Formula & Symmetry & System & Functional & Remark & Result & expt. \\
\hline
Rb$_6$MgSi$_8$ & Pa-3 & - & r²SCAN & - & D$_{calc}$ 2.26 g/cm^3; energy relative to competing phases 18 meV/atom; E$_{coh}$ 3.01 eV/atom & - \\
InVO$_4$ & P2$_1$ & - & a fit to the RPA's screening (on r2SCAN's bands) & - & range-separation parameter of the model dielectric function 1.45 Å⁻¹ & - \\
MnScAlO4 & R3m & - & r2SCAN+U & - & energy gain of the lowest magnetic state found (collinear or noncollinear) over the trial's own order 11.1 meV per magnetic atom; frozen-geometry noncollinear (NCL) energy gain 14.4 meV per magnetic atom; angle between the closest noncollinear magnetic moments 120 deg; E(lowest collinear) − E(noncollinear) 11.1 meV per magnetic atom; stabilisation energy of non-coplanar magnetic order with respect to the lowest-energy planar or collinear order 0.0 meV per magnetic atom; energy gain of the most stable spin configuration, collinear or otherwise, over ferromagnetic alignment 123 meV per magnetic atom & - \\
NaMgScWO6 & R3 & - & r²SCAN & - & formation energy per atom -2.84 eV/atom & - \\
Ni3Cu & P63/mmc & - & r²SCAN & - & cell volume per atom 10.7 Å3/atom & - \\
BaTiO & I4/mmm & - & r²SCAN & - & cell volume per atom 19.9 Å3/atom & - \\
CuGaO & C2/m & - & r²SCAN & - & cell volume per atom 11.4 Å3/atom & - \\
Er$_2$Fe$_{15}$Co$_2$ & R-3m & - & r²SCAN & - & D$_{calc}$ 8.35 g/cm^3; N(E$_F$) 0.49 per eV per atom & - \\
3R-CuInO$_2$ & - & - & r2SCAN+U+rVV10 & - & net magnetic moment μ 0.00 μB/atom & - \\
InGa$_2$Ge$_3$ & P-3m1 & - & r²SCAN & - & formation energy per atom 0.03 eV/atom & - \\
Ti$_3$Co$_8$ZnSi$_4$ & Pm-3m & j: 0.35, double counting: fixed, bands: pbesol, kelvin: 600 & PBEsol+DMFT at 600 K with J = 0.35 eV and a fixed double counting & - & magnetic-ion contribution to the states at the poorer edge of the DMFT gap (0 if there is no gap or a wide band sets it) 0.00 % & - \\
orthorhombic AgInS$_2$ & - & (010) slab & r²SCAN & - & specific surface energy 0.42 J/m2 & - \\
CaMg$_{12}$V$_5$O$_{18}$ & Cm & - & r2SCAN+U & - & calculated band gap E$_g$ 2.32 eV & - \\
Sr$_2$LaTaO$_6$ & P1 & - & HSE06 & - & calculated band gap E$_g$ 5.34 eV & - \\
Sr$_3$RuO$_5$ & P4/mbm & - & HSE06 & - & calculated minimum vertical gap between the valence and conduction bands 1.40 eV; D$_{calc}$ 5.63 g/cm^3 & - \\
Ba$_2$Mg$_3$Sn$_2$ & Cmcm & - & r²SCAN & - & formation energy per atom -0.55 eV/atom & - \\
Li$_2$O & P-3 & - & r²SCAN & - & formation energy per atom -1.86 eV/atom & Li2O (Fm-3m): formation enthalpy = -598 kJ/mol (298 K, Kubaschewski thermochemical tables) \\
Ga$_4$Si & Pmma & - & r²SCAN & - & net magnetic moment μ 0.00 μB/atom & - \\
Mo$_2$SiO$_7$ & P2$_1$ & - & r2SCAN+rVV10 & - & calculated minimum vertical gap between the valence and conduction bands 0.39 eV & - \\
TeO$_2$ & P2$_1$/c & (20-1) slab & r2SCAN+D4 & - & specific surface energy 0.28 J/m2 & - \\
RuAl$_2$Si & I-4 & - & r²SCAN & - & net magnetic moment μ 0.00 μB/atom & - \\
SrNi2O4 & P21/m & - & r2SCAN+U & the magnetic order is undecided & net magnetic moment μ 0.14 μB/atom & - \\
Au$_3$Ga$_4$Al$_2$ & Immm & (031) slab & r²SCAN & - & WF 4.44 eV & - \\
ScTaN2 & P63/mmc & (10-11) surface & r²SCAN & - & WF 3.45 eV & - \\